First-principles data

* Be₃Zn₃Te₄Se₂ (P1, triclinic): HSE06 hybrid DFT bulk modulus 58 GPa
* potassium rubidium scandium selenide K₂RbSc₃Se₆ (Cm, monoclinic): PET-MAD-S 1.6+D3(BJ) (machine-learned potential) bulk modulus 43 GPa
* cesium rubidium beryllium arsenide Cs₂Rb₂BeAs₂ (R-3m, rhombohedral): BEEF-vdW bulk modulus 12 GPa
* ordered AuSI₀.₇₅Br₀.₂₅ (P1, triclinic): HSE06+D3(BJ) bulk modulus 29 GPa
* ordered BaAl₀.₅Ga₁.₅Te₄ (P-42m, tetragonal): HISS bulk modulus 24 GPa
* intermetallic SrAg₂Sn₃ (P6/mmm, hexagonal): MACE-MPA-0 (machine-learned potential) bulk modulus 42 GPa
* intermetallic VZn₃ (P6₃/mmc, hexagonal): SevenNet-0 (machine-learned potential) bulk modulus 95 GPa
* sodium scandium telluride NaScTe₂ (P-3m1, trigonal): DFT-LDA bulk modulus 40 GPa
* InAl₂NP₂ (I-4m2, tetragonal): DFT (PBEsol) bulk modulus 98 GPa
* titanium tungsten carbide Ti₂W₂C₃ (C2/m, monoclinic): DFT (PBEsol) bulk modulus 267 GPa
* Rb₅NaSOTe (P4mm, tetragonal): HISS bulk modulus 15 GPa
* Ni6Ga4AlSi (I4/mmm): DFT (PBEsol) bulk modulus 181 GPa
* CsH₂As (C2, monoclinic): DFT (PBEsol) bulk modulus 13 GPa
* HfGeO₄ (C2/m, monoclinic): SevenNet-0 (machine-learned potential) bulk modulus 143 GPa [observed: HfGeO4 (I41/a): bulk modulus = 242 GPa (high-pressure angle-dispersive powder X-ray diffraction)]
* intermetallic ScRhCuMg (F-43m, cubic): PET-OMAD-S (machine-learned potential) bulk modulus 108 GPa
* niobium rhodium germanide NbRhGe (F-43m, cubic): DFT (PBEsol) bulk modulus 192 GPa
* Ag2Al2S3O (Pc): DFT (PBEsol) bulk modulus 59 GPa
* Rb₃K₃TeS₂Se₃ (R3, rhombohedral): PET-OMat-S (machine-learned potential) bulk modulus 14 GPa
* intermetallic HfIrGa₅ (P4/mmm, tetragonal): HSE06 hybrid DFT bulk modulus 124 GPa
* HgCd₂STe₂ (Cm, monoclinic): r2SCAN meta-GGA bulk modulus 46 GPa
* strontium platinum oxide Sr₂PtO₄ (Cmmm, orthorhombic): DFT (PBEsol) bulk modulus 97 GPa
* Mg2CdP2 (P3m1): PET-OMat-S (machine-learned potential) bulk modulus 63 GPa
* potassium magnesium silver telluride KMgAgTe₂ (I-4m2, tetragonal): DFT (PBEsol) bulk modulus 24 GPa
* Ba₂SrSO₆ (Fm-3m, cubic): DFT (PBEsol) bulk modulus 126 GPa
* magnesium aluminum titanium oxide MgAl₂TiO₆ (R3, rhombohedral): DFT (PBEsol) bulk modulus 207 GPa
* HgAl₂SeTe₃ (P1, triclinic): DFT (PBEsol) bulk modulus 31 GPa
* Au2NiGa (P4/mmm): DFT (PBEsol) bulk modulus 169 GPa
* calcium titanium tin oxide Ca₂Ti₂SnO₈ (C2/m, monoclinic): Hartree-Fock bulk modulus 146 GPa
* intermetallic BaCdCu₂Zn (I-4m2, tetragonal): DFT (PBEsol) (remark: doubtful: it relaxed to a cell whose proportions differ from the given one's by over 8%) bulk modulus 56 GPa
* La3YPd4O10 (Pm): DFT (PBEsol) bulk modulus 147 GPa
* lutetium palladium germanide Lu₂Pd₂Ge (Immm, orthorhombic): DFT (PBEsol) bulk modulus 117 GPa
* Ba₂MgS₂Cl₂ (I4/mmm, tetragonal): PET-OMat-S+D3(BJ) (machine-learned potential) bulk modulus 41 GPa